Calculated properties

formula; symmetry; experiment; method; remark; E_form [eV per atom]
Al4CuRh; I422; -; DFT-LDA; -; -0.5
AlGaIn2Se3S3; P1; -; PBE+D4+SOC; -; -0.7
IrNiCoSi6; Imm2; -; GGA-PBEsol; -; -0.6
gallium monotelluride (GaTe); I4/mcm; GaTe (C2/m): formation enthalpy = -78.8 kJ/mol (298 K, calorimetry); GGA-PBE; -; -0.2
GeSi13; R3m; -; TPSS; doubtful: it includes the strain energy of another functional's geometry; 0.0
CoCuAs4; P-1; -; GGA-PBE; -; -0.1
Ga2Al3InP4As2; Cm; -; GGA-PBEsol; -; -0.4
GeBi2Te4; R3m; GeBi2Te4 (alloy, R-3m): formation enthalpy = -114 kJ/mol (quantitative DTA); PET-OMat-S (machine-learned potential); doubtful: it includes the strain energy of another functional's geometry; -0.2
AlGa2P2As; P3m1; -; PBE+D3; doubtful: it includes the strain energy of another functional's geometry; -0.5
monoclinic AlNbO4; C2/m; -; GGA-PBE; -; -2.9
NbSiC2; P63mc; -; GGA-PBEsol; -; 0.1
Zn2Hg2Se2TeS; R3m; -; DFT-LDA; -; -0.3